Computed values

According to DFT (PBE), RhSn (Pm-3m) has a volume of 17.5 A^3/atom. Measurements on RhSn (P213) find a volume of 16.92 Å³/atom (diffraction). At the r2SCAN meta-GGA level, TaCoNi (Imma) shows a volume of 12.6 A^3/atom. At the r2SCAN meta-GGA level, MnRhIr (P4/mmm) shows a volume of 13.7 A^3/atom. At the r²SCAN+rVV10 level, LiV<sub>2</sub>F<sub>7</sub> (C2/c) shows a volume of 11.1 A^3/atom. At the r²SCAN+U level, Sr4Fe4O11 (C2/m) shows a volume of 12.3 A^3/atom. As measured, Sr4Fe4O11 (Cmmm) has a volume of 12.17 Å³/atom (diffraction). According to DFT (PBE), LuSi<sub>2</sub> (I4<sub>1</sub>/amd) has a volume of 18.6 A^3/atom. As measured, LuSi2 (P6/mmm) has a volume of 16.44 Å³/atom (diffraction). According to r2SCAN meta-GGA, BaSrFe<sub>2</sub>O<sub>6</sub> (P6<sub>3</sub>mc) has a volume of 12.5 A^3/atom. At the r²SCAN+U level, orthoferrite SmFeO<sub>3</sub> (Pnma) shows a volume of 11.7 A^3/atom. Measurements on it find a volume of 11.64 Å³/atom (296 K, diffraction). According to r2SCAN meta-GGA, Sr2MnUO6 (P21/c) has a volume of 14.1 A^3/atom. At the r²SCAN+rVV10 level, IrSbTe (Pmn2<sub>1</sub>) (treated as non-magnetic) shows a volume of 23.0 A^3/atom. At the HSEsol level, AgBr2 (I-4) shows a volume of 32.3 A^3/atom. At the r²SCAN+rVV10 level, CsAlCl<sub>4</sub> (P4/n) shows a volume of 29.0 A^3/atom. Experimentally, CsAlCl4 (Pnma) has a volume of 32.35 Å³/atom (diffraction). According to PBE0, LiPbLuF6 (P-6) has a volume of 12.9 A^3/atom. At the r2SCAN meta-GGA level, GdIr<sub>4</sub>Zn (Cmmm) shows a volume of 17.0 A^3/atom. According to r2SCAN meta-GGA, CaEu<sub>4</sub>Br<sub>4</sub>F<sub>6</sub> (I4/mmm) has a volume of 20.0 A^3/atom. At the r²SCAN+U level, YCrO<sub>3</sub> (Pnma) shows a volume of 10.9 A^3/atom.